Task: estimate the BLYP result for PtPd2Al in I4/mcm, no. 140 (remark: doubtful: it includes the strain energy of another functional's geometry).
Answer: formation energy per atom -0.62 eV atom⁻¹

Q: What does r²SCAN+SOC give for MgZr6Bi2 in P-62m, no. 189?
A: The near-Fermi-level density of states (DOS, window half-width ≈ 0.2 eV) is 0.611 states/eV per atom.

Q: What does SCAN+rVV10 give for Al4TiO8 in C2/m, no. 12?
A: The calculated largest gap near E_F is 2.920 eV and the calculated electronic gap between occupied and empty levels is 2.920 eV.

Task: estimate the r2SCAN result for the (110) Cs2GeBr6 surface in Fm-3m, no. 225 (3.8 Å film).
Answer: electron affinity (EA) 4.65 eV

Q: What does LDA give for a (110) film of Ti3Co2Cu (about 8 Å thick)?
A: The near-Fermi-level density of states (DOS, window half-width ≈ 0.2 eV) is 1.112 states/eV per atom and the largest on-site spin moment is 0.009 μ_B.

Q: What does PET-MAD-S 1.6 (machine-learned potential) give for the (11-20) Zr2CS MAX phase surface in P6_3/mmc, no. 194 (5.1 Å film)?
A: The specific surface energy is 2.33 J m⁻².

Task: estimate the PBEsol result for the (100) WMo2Al8 surface in C2/m, no. 12 (9.0 Å film).
Answer: near-Fermi-level density of states (DOS, window half-width ≈ 0.2 eV) 0.620 states/eV per atom

Task: estimate the PBEsol result for Li2SiS3 in Cmc2_1, no. 36.
Answer: length of lattice vector a 11.58 Å, cell parameter along the b axis 6.745 Å, unit cell dimension c 5.910 Å, mass density 1.987 g cm⁻³, avg. NN distance r_NN 2.205 Å and mean nearest-neighbour (NN) separation for sulfur 2.115 Å
Experiment gives it a = 11.664, b = 6.735, c = 5.926 Å (300 K, powder X-ray diffraction, on the paper's own axes) and a density of 1.97 g/cm³ (equilibrium orthorhombic, calculated from lattice parameters).